compound; space group; measured; theory; cell volume per atom [Å3/atom]
Ti2SiC MAX phase; -; -; DFT (r2SCAN); 12.9
AgH3NBr; P21/m; volume = 13.75 Å³/atom (100 K, diffraction); DFT (r2SCAN); 14.1
BaGeN; R-3m; -; DFT (LDA); 23.2
SrGaPO; P3m1; -; DFT (r2SCAN); 19.7